monoclinic NaLi2Sc3N3Cl3 in Cm, +2.4% biaxial (010) strain at constant perpendicular cell length by GGA-PBEsol → mean distance to the nearest neighbour 2.298 Å, shortest distance from Li to its first shell of neighbours 2.220 Å, longest distance from Li to its first shell of neighbours 2.301 Å
tetragonal cobalt nickel silicide Co2NiSi6 in I4/mmm, -0.8% (110) biaxial strain by PET-OMAD-S (machine-learned potential) → energy relative to the unstrained cell 1.347 meV/atom, mean in-plane stress, positive in tension -2.111 GPa
tetragonal copper zinc zirconium sulfide Cu2ZnZrS4 in I-42m, uniaxial strain ∥ [001]: -1.5% by GGA-PBEsol → lattice constant a 5.465 Å, lattice constant c 10.34 Å, density 4.431 g/cm³, mean distance to the nearest neighbour 2.303 Å, shortest distance from S to its first shell of neighbours 2.280 Å, longest distance from S to its first shell of neighbours 2.425 Å
cubic SrHfO3, 4.5 GPa by GGA-PBEsol → shear modulus (Hill average) 110.3 GPa, Young's modulus (Hill average) 278.2 GPa, elastic constant C11 414.1 GPa, elastic constant C12 84.25 GPa, elastic constant C44 83.78 GPa; vs experiment: SrHfO3 (Pnma) at ambient pressure: Young's modulus 219.8 GPa (polycrystal); SrHfO3 (orthorhombic perovskite, Pnma) at ambient pressure: shear modulus 87.9 GPa (ceramic, 298 K, 91% dense, ultrasonic pulse-echo)